Calculations on a two-dimensional (2D) nanosheet of SnPtS₄ with DFT (PBEsol) yield a hole mass (harmonic mean over directions) of 0.455 m_e. Calculations on Cd substituting for Al in LiPd4AgAl2 in R-3m (25% Cd) with DFT (PBEsol) yield a lattice constant a of 4.328 Å, a mean distance from the doped site to its 14 nearest neighbours of 2.874 Å and a change in volume per atom of 2.751 %. Calculations on Cd₃ZnSe₄ (010) in Cm (d_slab = 4.2 Å) with rSCAN yield an ionization potential of 6.22 eV. With DFT (PBEsol), we obtain for MgZnAl₄O₈ in F4̄3m a lattice constant a of 8.102 Å. Calculations on face-centered cubic Pt (110) (d_slab = 9.8 Å) with DFT (PBEsol) yield a density of states within about 0.2 eV of the Fermi level of 1.923 states/eV per atom. With rVV10, we obtain for Pt₄Te₅S₃ in P3m1 an energy of formation of -0.35 eV per atom. With DFT (PBEsol), we obtain for In₃Al₂As₅ (112̄0) in R3m (d_slab = 8.4 Å) an electron affinity of 4.03 eV. With DFT (PBE), we obtain for TiW in Cmmm a density of states within about 0.2 eV of the Fermi level of 1.347 states/eV per atom and a mean Fermi velocity of 4.130 10⁵ m/s. With DFT (PBE), we obtain for a W-on-Zr substitution in HfZrN₂ in P4/mmm (1 of 8 replaced) a lattice constant a of 3.216 Å, a lattice constant c of 4.550 Å, a mean distance from the doped site to its 6 nearest neighbours of 2.264 Å and a change in volume per atom of -1.134 %. Calculations on W₃MoO₁₂ in P4 with DFT-LDA (remark: doubtful: it includes the strain energy of another functional's geometry) yield an energy of formation of -2.41 eV per atom. Calculations on a neutral Ta-on-Mo antisite defect in TaMoN₂ in Pmm2 (supercell of 32 atoms) with DFT (PBE) yield a density of states within about 0.4 eV of the Fermi level of 0.375 states/eV per atom. With HSE06 hybrid DFT, we obtain for a thin (001)-oriented layer of CsCl (about 14 Å thick, with thallium in place of the outermost cesium) a computed smallest direct gap of 4.516 eV. With DFT (PBEsol), we obtain for Sc₃InAl₂N₆ in Cm a lattice constant a of 15.95 Å, a lattice constant b of 3.100 Å, a lattice constant c of 5.389 Å, a density of 5.128 g/cm³, a mean distance to the nearest neighbour of 2.138 Å and a β of the conventional cell of 109.6 °. With revPBE, we obtain for the (100) surface of SrSnP in P4/nmm (10.8 Å film) a computed band gap of 0.00 eV. As measured, bulk SrSnP (P4/nmm) has a band gap of 0 eV (a metal, no gap). Calculations on pyrite-type RhSe₂ (001) (d_slab = 9.1 Å) with DFT (PBE) yield a density of states within about 0.2 eV of the Fermi level of 0.521 states/eV per atom. Calculations on MnCoAs in P4/nmm with DFT (PBEsol) yield a lattice constant a of 3.583 Å, a lattice constant c of 5.899 Å, a density of 8.279 g/cm³, a mean distance to the nearest neighbour of 2.364 Å and a shortest distance between two atoms of 2.340 Å. Calculations on Ni₃Sn₂Sb₂ (001) in C2/m (d_slab = 10.2 Å) with DFT (PBEsol) yield a work function of 4.46 eV. With DFT (PBE), we obtain for CuPt-ordered AlGaAs₂ (112̄0) (d_slab = 8.1 Å) an ionization potential of 5.18 eV. Calculations on Ge₂BiSbTe₄Se in Cm with r2SCAN meta-GGA (remark: doubtful: it includes the strain energy of another functional's geometry) yield an energy of formation of -0.09 eV per atom. With SevenNet-l3i5 (machine-learned potential), we obtain for Ga₄C in R3̄m an energy of formation of 0.20 eV per atom. With DFT (PBEsol), we obtain for 3C-SiC (110) (20.0 Å film with H-terminated surfaces) an electron affinity of 3.64 eV. Calculations on HfTiGeSi₃ (100) in C2 (d_slab = 8.6 Å) with DFT (PBE) yield a work function of 4.13 eV. Calculations on MoGeO₄ (010) in Cmmm (d_slab = 13.4 Å) with DFT (PBE) (remark: not the ground state) yield a mean distance to the nearest neighbour of 1.912 Å, a distance between the film's outermost nuclei of 12.87 Å and a shortest distance between two atoms of 1.811 Å. Calculations on K₆MnCl₈ in Fm3̄m with DFT (PBEsol) (remark: doubtful) yield a mean electron mass of 8.66 electron masses.